crystal; symmetry; theory; result; observed
InGa2AlO6; R-3; r2SCAN; atomic volume 10.5 A^3/atom; -
tetragonal CsKH2I4; I422; HSE06; calculated lowest direct bandgap 4.653 eV; -
CdMoN2; P63mc; HSE06; mean density of states in a window of roughly ±0.2 eV centred on EF 0.091 states/eV per atom; -
orthorhombic sulfur (S); Cmme; r2SCAN+D3(BJ); atomic volume 24.1 A^3/atom; S (Fddd): volume 25.32 Å³/atom (diffraction)